C2H5N4Cl (P21): calculated and measured properties

### Volume
| source | value | notes |
|---|---|---|
| r2SCAN+rVV10 | 10.79 Å³/atom | calculated |
| lab | 11.28 Å³/atom | 293 K, diffraction |